Formula, Space group, Case, Theory, Remark, Result, measured
zinc gallium sulfide, "Aem2, #39", -, HSE06@PBE, -, calculated band gap 2.9 eV, -
Cs5Ag3, P3m1, -, PBE, -, density 2.962 g/cm³; mean distance to the nearest neighbour 3.660 Å; lattice constant a 5.086 Å; lattice constant c 24.73 Å; mean distance from the Cs site to its first shell of neighbours 4.497 Å, -
Cu4SnSiO8, "I-4, #82", -, LDA+U, -, largest spin moment on one atom 0.714 μB, -
fcc iridium, -, -, PBEsol, -, density 22.70 g/cm³; mean distance to the nearest neighbour 2.709 Å; lattice constant a 3.831 Å; mean distance from the Ir site to its 12 nearest neighbours 2.709 Å, "density = 22420 kg/m³ (at STP), a = 3.83 Å"
NaLiY2S4, Cm, -, HSE06@PBE, -, calculated band gap 2.8 eV, -
Cu11Ni, "P-6m2, #187", -, PBEsol, -, volume 11 Å³/atom, -
beta-trigermanium tetranitride, "P63/m, #176", -1% [0001] uniaxial strain, PBE, -, volume 13 Å³/atom, -
Hf2S2SeTe, -, sheet, PBE, doubtful, ionization energy 5.2 eV, -
GeBi3SbSe7, "P3m1, #156", -, HSE06, -, calculated smallest direct gap 0.723 eV, -
GaAlPSb, "R3m, #160", -1.5% (10-10) biaxial strain, PET-OMat-S (machine-learned potential), without LO-TO splitting, highest zone-center phonon frequency 378 cm-1, -
Hf2W2N5, "C2/m, #12", "(001)-plane biaxial strain: +4.5%, cell clamped out of plane", optB88-vdW, -, density of states within about 0.2 eV of the Fermi level 0.246 states/eV per atom, -
GaAlNP, "P3m1, #156", +1% (0001) biaxial strain, HSE06, -, calculated band gap 0.2 eV, -
Li2PdSe2, "Immm, #71", -, PBEsol, -, lowest optical phonon at the zone centre (negative if imaginary) -50.56 cm⁻¹, -
Ba2CaReS6, "I4/m, #87", -, PBEsol, -, density of states within about 0.2 eV of the Fermi level 0.492 states/eV per atom, -
cadmium tin diarsenide, "P-4m2, #115", -, revTPSS, -, energy relative to the I-42d structure 25.05 meV/atom, -
3C-SiC, F-43m, -, r2SCAN, -, hole mass (harmonic mean over directions) 0.458 m_e, hole mass = 0.45 m_e (3C)
Ga2NAs, "P3m1, #156", pressurized to 5 GPa, PBEsol, -, volume 16 Å³/atom, -
AuInSn, "Cm, #8", -, PBEsol, -, mean distance from the Au site to its 6 nearest neighbours 2.795 Å, -
B2 MgAu, Pm-3m, at 15 GPa, EAM (force field), -, volume 17 Å³/atom, MgAu (Pm-3m) at ambient pressure: volume = 17.31 Å³/atom (diffraction)
InGa5P4, R3m, -, r2SCAN+rVV10, doubtful: it includes the strain energy of another functional's geometry, formation energy -0.4 eV/atom, -
Mg8S7Se, "P3m1, #156", -, PBE, -, volume 24 Å³/atom, -
c-elemental silicon, -, -, rSCAN, -, Poisson's ratio (Hill average) 0.211; Vickers hardness (empirical estimate) 10.53 GPa; longitudinal speed of sound in a polycrystal 9.047 km/s; transverse speed of sound in a polycrystal 5.478 km/s; elastic Debye temperature 663.2 K, "Poisson's ratio = 0.22 (polycrystal, polysilicon), Knoop hardness = 1150 kgf/mm² (cubic, 298 K), longitudinal speed of sound = 8.43 km/s (approximate, anisotropic), transverse speed of sound = 5.39 km/s (single crystal), Debye temperature = 658 K (diamond)"
GaB4N5, "R3m, #160", -, GFN1-xTB (tight binding), -, volume 7 Å³/atom, -
CdCoO2, "R-3m, #166", +2.4% (0001) biaxial strain, PBEsol, -, net magnetic moment 0.8 μB/atom, -